Calculated properties

With PBEsol, we obtain for Te [Pm3̄m] (under 4 GPa) an atomic volume of 29.2 Å3/atom. In experiments on Te (P3121) at ambient pressure, the volume is 34.00 Å³/atom (diffraction).